Computed values

[AM05] NaS2Yb [R-3m] (remark: in its own antiferromagnetic order): net magnetic moment μ = 0.00 μB per atom [expt.: saturation moment per atom 0.4 μB (in a saturating field, in the basal plane, high-field magnetization)]
[revTPSS] LaOs4Sb12 [Im-3]: net magnetic moment μ = 0.00 μB per atom
[PBE+D3] CoNb2O6 [Pbcn] (remark: D3 may have made this false): net magnetic moment μ = 0.33 μB per atom
[SCAN] MnI2 [P-3m1] (remark: in its own antiferromagnetic order): net magnetic moment μ = 0.00 μB per atom
[rVV10] LuCo3B2 [P6/mmm]: net magnetic moment μ = 0.00 μB per atom
[MS2] La5Si3 [I4/mcm]: net magnetic moment μ = 0.00 μB per atom
[HSEsol] LiO8W2Yb [P2/c]: net magnetic moment μ = 0.08 μB per atom
[HSE06] B2Nd3Ni13 [P6/mmm] (remark: in its own antiferromagnetic order; 4f moments left out): net magnetic moment μ = 0.00 μB per atom [expt.: B2Nd3Ni13 (phase not stated): saturation moment per atom 0.381 μB (4.2 K, at 9 T)]
[AM05] L21 GaNi2Ti: net magnetic moment μ = 0.00 μB per atom
[HSE06+D3] CuF [F-43m]: net magnetic moment μ = 0.00 μB per atom
[optB86b-vdW] B2 GdRh: net magnetic moment μ = 3.50 μB per atom [expt.: GdRh (phase not stated): saturation moment per atom 3.3 μB (4.2 K)]
[r2SCAN+rVV10] FeGeH6O6 [P1]: net magnetic moment μ = 0.14 μB per atom
[vdW-DF2] Cl2Cu3H6MgO6 [P-3m1]: net magnetic moment μ = 0.06 μB per atom
[PBE] AsGd [Fm-3m]: net magnetic moment μ = 3.50 μB per atom
[PBE0] wolframite-type MnMoO4 [P2/c] (remark: in its own antiferromagnetic order): net magnetic moment μ = 0.00 μB per atom
[revPBE+D3] fluorite EuF2: net magnetic moment μ = 2.33 μB per atom
[PBEsol] Ni3(BO3)2 [Pnnm] (remark: in its own antiferromagnetic order): net magnetic moment μ = 0.00 μB per atom
[PBEsol] L12 Al3U (remark: in its own antiferromagnetic order): net magnetic moment μ = 0.00 μB per atom
[rVV10] Zr2Ga [I4/mcm]: net magnetic moment μ = 0.00 μB per atom
[LDA] covellite CuS [P63/mmc]: net magnetic moment μ = 0.00 μB per atom
[r2SCAN0] filled skutterudite EuOs4Sb12 (remark: in its own antiferromagnetic order): net magnetic moment μ = 0.00 μB per atom [expt.: saturation moment per atom 0.353 μB (filled skutterudite, single crystal, printed per Eu)]
[PBEsol] mullite-type Bi2Fe4O9 (remark: in its own antiferromagnetic order): net magnetic moment μ = 0.00 μB per atom
[B3LYP] rhombohedral F3Ti: net magnetic moment μ = 0.25 μB per atom
[r2SCAN+D4] Pd2Si [P-62m]: net magnetic moment μ = 0.00 μB per atom
[revPBE] SrFe2As2 [I4/mmm] (remark: in its own antiferromagnetic order): net magnetic moment μ = 0.00 μB per atom
[revTPSS] filled skutterudite CeFe4P12: net magnetic moment μ = 0.00 μB per atom
[r2SCAN+D3] Mn2Ta Laves phase (remark: in its own antiferromagnetic order): net magnetic moment μ = 0.00 μB per atom
[LDA] lawrencite (Cl2Fe) [R-3m] (remark: in its own antiferromagnetic order): net magnetic moment μ = 0.00 μB per atom [expt.: saturation moment per atom 1.467 μB (single crystal, in a saturating field, 4.2 K, saturation magnetisation above the metamagnetic transition)]
[rVV10] CoCr2O4 spinel: net magnetic moment μ = 0.00 μB per atom [expt.: net moment 0.0114 μB/atom (the net moment of a conical spiral, on a single crystal)]
[OFR2] hexagonal AsMn: net magnetic moment μ = 1.53 μB per atom [expt.: saturation moment per atom 1.7 μB (NiAs type, extrapolated to 0 K, magnetization)]
[revPBE] Mn3Al2Si3O12 [Ia-3d] (remark: in its own antiferromagnetic order): net magnetic moment μ = 0.00 μB per atom
[HSE06] CGeV2 [P63/mmc]: net magnetic moment μ = 0.04 μB per atom